With HSE06 hybrid DFT, we obtain for O6V2W [#5] (ferromagnetically ordered) a net spin moment of 0.44 μB per atom.
Calculations on Ir4Mn [#12] (pressure: 4 GPa) with rMS-RPBEl yield a net spin moment of 0.00 μB per atom.
With DFT (PBEsol), we obtain for CuInMn2 [#216] a net spin moment of 0.07 μB per atom.
With DFT-LDA, we obtain for YCoC [P42/mmc] a net spin moment of 0.06 μB per atom.
With DFT-LDA, we obtain for Cr4S8Sn [#216] (↑↑↓↓) a net spin moment of 0.00 μB per atom.
With r2SCAN meta-GGA, we obtain for CoNi4Pt3 [#44] (biaxially strained by +1% in the (100) plane) a net spin moment of 0.81 μB per atom.
With r2SCAN meta-GGA, we obtain for Al4Pt2Ti [#166] (biaxially strained by +1.5% in the (11-20) plane) a net spin moment of 0.13 μB per atom.
Calculations on CoPtPd2 [Pmmm] with HSEsol yield a net spin moment of 0.80 μB per atom.
Calculations on perovskite-type CMn4 (uniaxial strain ε = +1.2% along [001]) with DFT (PBEsol) (remark: doubtful) yield a net spin moment of 0.02 μB per atom.
Calculations on CrN7Ti5Zr [#160] with DFT (PBEsol) yield a net spin moment of 0.15 μB per atom.
Calculations on FeNiPdV [#10] with r2SCAN meta-GGA (remark: doubtful) yield a net spin moment of 0.58 μB per atom.
With WC, we obtain for FeGe2Mn [#123] a net spin moment of 0.14 μB per atom.
With HSE06 hybrid DFT, we obtain for Fe2Hf [#227] (parallel spin alignment) a net spin moment of 1.29 μB per atom. In experiments on Fe2Hf (MgCu2 type, Fd-3m), the saturation moment per atom is 0.973 μB.
Calculations on Br2Cl4HOs [#12] (biaxially strained by -3% in the (100) plane) with rev-vdW-DF2 yield a net spin moment of 0.38 μB per atom.
Calculations on FePd8 [#139] (ferromagnetically ordered) with DFT (PBEsol) yield a net spin moment of 0.62 μB per atom.
With HSE06 hybrid DFT, we obtain for K4NiO4 [#12] (↑↓↑↓ spin stacking of (110) planes) a net spin moment of 0.00 μB per atom.
Calculations on Ba3NiO4 [#167] (ε_biax = +1% in the (0001) plane, all other strains zero) with r2SCAN meta-GGA yield a net spin moment of 0.25 μB per atom.
Calculations on MnNi5RhTa [#47] (uniaxial strain ε = -0.8% along [010]) with r2SCAN meta-GGA yield a net spin moment of 0.67 μB per atom.
With DFT (PBEsol), we obtain for GeLaMn [#59] (↑↑↓↓) a net spin moment of 0.00 μB per atom.
With r2SCAN meta-GGA, we obtain for AuMn3N [#115] (biaxially strained by -1.5% in the (110) plane) a net spin moment of 0.00 μB per atom.
Calculations on InMnRh2 [#123] with r2SCAN+SOC yield a net spin moment of 1.16 μB per atom.
Calculations on hexagonal FeGe [P6/mmm] with PBEsol+SOC yield a net spin moment of 0.69 μB per atom. In the lab, FeGe (P213) shows a net moment of 0.5 μB/atom (on a bulk sample).
Calculations on MnFe3Co2Pt4 [Pmm2] (on the lattice of MnFe3Co2Ni4) with DFT (PBEsol) (remark: doubtful: the cells may be in different spin or electronic states, so their differences needn't come from the stated change) yield a net spin moment of 0.45 μB per atom.
With MS-PBEl, we obtain for CoFeNi2Pt2 [#187] (pressure: 2 GPa) a net spin moment of 1.18 μB per atom.
With SCAN+rVV10, we obtain for CoBiO3 [Pm-3m] a net spin moment of 0.00 μB per atom.
With r2SCAN meta-GGA, we obtain for Heusler AlCo2Ti [#225] (uniaxial strain ε = +2% along [001]) a net spin moment of 0.25 μB per atom. Experiment gives unstrained AlCo2Ti (L2_1, Fm-3m) a saturation moment per atom of 0.175 μB.
Calculations on Hf3FeRh2 [P4/mmm] (-1.2% biaxial strain in the (001) plane) with PBEsol+SOC (remark: doubtful) yield a net spin moment of 0.13 μB per atom.
With DFT-LDA, we obtain for Ir2VAl [Fm-3m] (on the lattice of Mn2VAl) a net spin moment of 0.33 μB per atom.
Calculations on AgIr6Ni [#123] (same cell size and shape as PtAgIr6) with DFT (PBEsol) yield a net spin moment of 0.31 μB per atom.
With DFT (PBEsol), we obtain for GaU [#187] (remark: doubtful) a net spin moment of 0.20 μB per atom.
Calculations on S4V2Zr [#8] with r2SCAN meta-GGA yield a net spin moment of 0.00 μB per atom.
Calculations on Ag3Fe4Pt2 [#44] (same cell size and shape as Fe4Ni3Pt2) with r2SCAN meta-GGA yield a net spin moment of 1.34 μB per atom.